DFT results

With r2SCAN, we obtain for tetragonal KCo2Ge2 (potassium cobalt germanide) [I4/mmm] a mean atomic volume of 19.4 Å³ per atom.
Calculations on monoclinic O2Se [P21] with r2SCAN+rVV10 yield a mean atomic volume of 14.8 Å³ per atom. Measurements on O2Se (P42/mbc) find a volume of 14.65 Å³/atom (173 K, diffraction).
Calculations on SrLa2O4 [Pnma] with r2SCAN yield a mean atomic volume of 16.7 Å³ per atom.
With r2SCAN, we obtain for triclinic K2S4Si [P-1] a mean atomic volume of 29.6 Å³ per atom.
With r2SCAN, we obtain for cubic AsP [Fm-3m] a mean atomic volume of 17.3 Å³ per atom.
With r2SCAN+rVV10, we obtain for MgP4 [P21/c] a mean atomic volume of 19.5 Å³ per atom. Experiment gives it a volume of 19.46 Å³/atom (diffraction).
With r2SCAN, we obtain for trigonal Ge2Nb9Sb [P-3c1] a mean atomic volume of 17.5 Å³ per atom.
With r2SCAN, we obtain for Ge4Se [Immm] a mean atomic volume of 25.1 Å³ per atom.
Calculations on triclinic Ag2AsO6V [P-1] with r2SCAN+rVV10 yield a mean atomic volume of 12.7 Å³ per atom.
Calculations on HfO2 [C2/m] with PBE0 yield a mean atomic volume of 13.1 Å³ per atom. In the lab, HfO2 (P21/c) shows a volume of 11.53 Å³/atom (diffraction).
Calculations on monoclinic LiBaIrF6 (lithium barium iridium fluoride) [P21/c] with r2SCAN yield a mean atomic volume of 13.9 Å³ per atom.
Calculations on monoclinic Mg4FeO5 (magnesium iron oxide) [P21/m] with r2SCAN+U yield a mean atomic volume of 11.2 Å³ per atom.
With r2SCAN+rVV10, we obtain for KIn4(PF6)4I [I4] a mean atomic volume of 15.9 Å³ per atom.
With r2SCAN, we obtain for orthorhombic GaAl2N3 (gallium aluminum nitride) [Pnnm] a mean atomic volume of 10.9 Å³ per atom.
Calculations on trigonal AgN4Pa3S2 [P-3m1] with HSE06 yield a mean atomic volume of 16.3 Å³ per atom.
With r2SCAN, we obtain for rhombohedral MgSn6O12 (magnesium tin oxide) [R-3] a mean atomic volume of 12.4 Å³ per atom.